First-principles data

When Ni4B3 (P21/c) is calculated with DFT-r2SCAN, the cell volume per atom is 8.3 Å3/atom. In the lab, Ni4B3 (C2/c) shows a volume of 8.52 Å³/atom (diffraction). When the Ti-Ir compound Ti2Ir (I4/mmm, #139) is calculated with DFT-r2SCAN, the formation energy from the elements is -0.78 eV per atom. We ran DFT-r2SCAN on the Zr-In compound Zr5In4 (I4/mmm, #139) and found that its cell volume per atom is 22.2 Å3/atom. We ran DFT-r2SCAN on Ca6Cu5AgBiP5 (P-62m, #189) and found that its modulus of elasticity in shear is 47 GPa and its elastic modulus is 116 GPa.